First-principles data

| formula | space group | system | theory | remark | result | measured |
|---|---|---|---|---|---|---|
| InAlAsSb | P3m1 | - | PBEsol | - | bulk modulus 54 GPa | - |
| ordered Hf0.5Ti0.5VO4 | Pm | biaxially strained by +2.4% in the (010) plane | r2SCAN | - | magnetic moment 0.2 μB/atom | - |
| MoO3 | - | isolated sheet, both in-plane lattice constants changed by +2% | LDA | - | ionization potential 8.9 eV | - |
| rock-salt PbSe | - | - | LDA | without LO-TO splitting | highest zone-center phonon 65 cm-1 | zone-centre TO phonon 5.4 meV (far-infrared reflection) |
| NiAs-type CrTe | - | - | WC | - | magnetic moment 2.0 μB/atom | saturation moment per atom 1.2 μB |
| InBNSb | R3m | ε_[11-20] = +0.75%, uniaxial | PBEsol | - | lattice constant a 3.616 Å; lattice constant c 18.08 Å; density 6.327 g/cm³; mean distance to the nearest neighbour 1.886 Å; shortest distance from N to its first shell of neighbours 1.514 Å; longest distance from N to its first shell of neighbours 1.514 Å | - |
| CoFeF2Cl2 | Cmmm | - | PBE | - | density of states within about 0.2 eV of the Fermi level 0.590 states/eV per atom; spin polarisation near the Fermi level 13.82 %; largest spin moment on one atom 3.518 μB | - |
| MnP-type NiSi | - | biaxially strained by +1.6% in the (001) plane | PBEsol | - | lattice constant a 5.163 Å; lattice constant b 3.430 Å; lattice constant c 5.411 Å; density 6.016 g/cm³; mean distance to the nearest neighbour 2.276 Å; shortest distance from Si to its first shell of neighbours 2.276 Å | NiSi (Pnma): a = 5.186, b = 3.331, c = 5.625 Å (powder X-ray diffraction, on the paper's own axes); unstrained NiSi (B31 (MnP type), Pnma): density 5.86 g/cm³ |
| GaInTe3 | C2/m | - | PBEsol | - | formation energy -0.1 eV/atom | - |
| MnPtNi2 | R-3m | - | r2SCAN | not the ground state | density of states within about 0.2 eV of the Fermi level 0.812 states/eV per atom; mean Fermi velocity 3.694 10⁵ m/s; spin polarisation near the Fermi level -57.42 %; largest spin moment on one atom 3.534 μB | - |
| CdMnTe2 | Cm | +1.5% biaxial strain in the (001) plane, other dimensions held | PBEsol | doubtful | hole mass (harmonic mean over directions) 0.359 m_e; energy relative to the unstrained cell 3.971 meV/atom | - |
| AlZnCuCo | P4mm | pressure: 8 GPa | RPBE | - | density of states within about 0.2 eV of the Fermi level 0.416 states/eV per atom; mean Fermi velocity 4.865 10⁵ m/s; spin polarisation near the Fermi level 10.68 %; largest spin moment on one atom 0.152 μB | - |